First-principles data

When O7V4 (P-1, no. 2) is calculated with r2SCAN+rVV10//rev-vdW-DF2 (remark: not checked against measurements; open d shells are described poorly without a U), the E_f is -2.73 eV per atom. As measured, it has a formation enthalpy of -2657 kJ/mol (298 K). We ran DFT (r2SCAN) on B2Nb (P6/mmm, no. 191) and found that its E_f is -0.75 eV per atom. Experiment gives it a formation enthalpy of -60 kcal/mol (298 K). We ran RPBE//rev-vdW-DF2 on Cl7Nb3 (Cmce, no. 64) (remark: not checked against measurements) and found that its E_f is -1.20 eV per atom. We ran rev-vdW-DF2 on F4Pt (Fdd2, no. 43) (remark: not checked against measurements; has imaginary modes) and found that its E_f is -1.30 eV per atom. As measured, it has a formation enthalpy of -681.2 kJ/mol (at 298 K, by solution calorimetry). We ran rev-vdW-DF2 on F3V (R-3c, no. 167) (remark: not checked against measurements; open d shells are described poorly without a U) and found that its E_f is -2.96 eV per atom. When it is measured, the formation enthalpy is -1297 kJ/mol (298.15 K). We ran rev-vdW-DF2 on AlPd (P2_13, no. 198) (remark: counts from a falsely ferromagnetic state of an element) and found that its E_f is -0.91 eV per atom. Measurements on AlPd (phase not stated) find a formation enthalpy of -180 kJ/mol. We ran optB88-vdW//rev-vdW-DF2 on anti-bixbyite N2Zn3 (remark: not checked against measurements) and found that its E_f is 0.01 eV per atom. Experimentally, it has a formation enthalpy of -23 kJ/mol (cubic). When NbC (Fm-3m) is calculated with PBEsol on rescaled r2SCAN geometries, the E_f is -0.64 eV per atom. As measured, it has a formation enthalpy of -140.6 kJ/mol (fcc, 298 K). When Cl4Nb (C2/m, no. 12) is calculated with rev-vdW-DF2 (remark: not checked against measurements), the E_f is -1.47 eV per atom. When Cl4Nb (C2/m) is measured, the formation enthalpy is -694.5 kJ/mol (298 K). We ran r2SCAN+rVV10//rev-vdW-DF2 on V2B3 (Cmcm) (remark: not checked against measurements) and found that its E_f is -0.86 eV per atom. Measurements on V2B3 (Cmcm) find a formation enthalpy of -82.5 kcal/mol (298 K). When CuO (P4_2/mmc, no. 131) is calculated with RPBE//rev-vdW-DF2 (remark: not checked against measurements; open d shells are described poorly without a U), the E_f is -0.45 eV per atom. Experimentally, CuO (C2/c) has a formation enthalpy of -157 kJ/mol (298 K). We ran r2SCAN+rVV10//rev-vdW-DF2 on Ir3Si (I4/mcm, no. 140) and found that its E_f is -0.40 eV per atom. When it is measured, the formation enthalpy is -36.7 kcal/mol (298 K). We ran rev-vdW-DF2 in VASP on fluorite-type CoSi2 and found that its E_f is -0.46 eV per atom. When it is measured, the formation enthalpy is -24.6 kcal/mol (298 K). When corundum (Al2O3) is calculated with r2SCAN+rVV10//rev-vdW-DF2 (remark: not checked against measurements), the E_f is -3.37 eV per atom. In experiments on it, the formation enthalpy is -1669.8 kJ/mol, or -3.4613 eV/atom (α, 298 K). We ran rev-vdW-DF2 on anti-NiAs-type BRh (remark: not checked against measurements) and found that its E_f is -0.38 eV per atom. We ran r2SCAN+rVV10//rev-vdW-DF2 on gamma′-AlCu3 and found that its E_f is -0.20 eV per atom. Experimentally, AlCu3 (phase not stated) has a formation enthalpy of -16.8 kcal/mol (298 K). When IrI3 (Fddd) is calculated with optB88-vdW//rev-vdW-DF2 (remark: not checked against measurements), the E_f (from solid Ir and I₂ gas) is -0.48 eV per atom. When TiSi2 (Cmcm) is calculated with DFT (r2SCAN), the E_f is -0.54 eV per atom. Experiment gives TiSi2 (Fddd) a formation enthalpy of -171 kJ/mol (solute-solvent drop calorimetry). We ran RPBE//rev-vdW-DF2 on Pt2Si (I4/mmm, no. 139) and found that its E_f is -0.71 eV per atom. In the lab, Pt2Si (I4/mmm) shows a formation enthalpy of -213.4 kJ/mol, or -0.73719 eV/atom. We ran optB88-vdW//rev-vdW-DF2 on I5Nb (P-1, no. 2) (remark: not checked against measurements; has imaginary modes) and found that its E_f (from solid Nb and I₂ gas) is -0.85 eV per atom. When I8Pt3 (P4_12_12, no. 92) is calculated with optB88-vdW//rev-vdW-DF2 (remark: not checked against measurements), the E_f (from solid Pt and I₂ gas) is -0.47 eV per atom. We ran PBEsol on r2SCAN geometries on AlRu (Pm-3m, no. 221) and found that its E_f is -0.63 eV per atom. In experiments on it, the formation enthalpy is -120 kJ/mol, or -0.64 eV/atom. When CW2 (P-31m, no. 162) is calculated with DFT (r2SCAN), the E_f is -0.01 eV per atom. When CW2 (hexagonal) is measured, the formation enthalpy is -26.4 kJ/mol, or -0.0912 eV/atom (298 K). When O4Ru (P-43n, no. 218) is calculated with RPBE//rev-vdW-DF2 (remark: not checked against measurements), the E_f is -0.64 eV per atom. When O4Ru (phase not stated) is measured, the formation enthalpy is -239.3 kJ/mol. When beta-Cl2Pd is calculated with rev-vdW-DF2 (remark: not checked against measurements; counts from a falsely ferromagnetic state of an element; has imaginary modes), the E_f is -0.61 eV per atom. Experimentally, Cl2Pd (phase not stated) has a formation enthalpy of -171.5 kJ/mol (298 K). We ran rev-vdW-DF2 on B6C (Cmcm, no. 63) (remark: not checked against measurements) and found that its E_f is -0.04 eV per atom. We ran RPBE//rev-vdW-DF2 on B2O3-I (remark: not checked against measurements; has imaginary modes) and found that its E_f (from α-boron and O₂ gas) is -2.22 eV per atom. We ran optB88-vdW//rev-vdW-DF2 on o-PSi (remark: not checked against measurements) and found that its E_f (from solid Si and black phosphorus) is -0.15 eV per atom. When NV8 (P4_2/mnm, no. 136) is calculated with optB88-vdW//rev-vdW-DF2 (remark: not checked against measurements), the E_f is -0.36 eV per atom. When AlNi3 (Pm-3m, no. 221) is calculated with DFT (r2SCAN) (remark: run without spin, though r2SCAN would give the crystal moments), the E_f is -0.42 eV per atom. Measurements on it find a formation enthalpy of -37.6 kcal/mol (Cu3Au type). We ran RPBE//rev-vdW-DF2 on skutterudite P3Rh (remark: not checked against measurements) and found that its E_f (from solid Rh and black phosphorus) is -0.60 eV per atom. When Br4Mo (C2/m, no. 12) is calculated with optB88-vdW//rev-vdW-DF2 (remark: not checked against measurements; open d shells are described poorly without a U), the E_f (from solid Mo and Br₂ gas) is -0.85 eV per atom.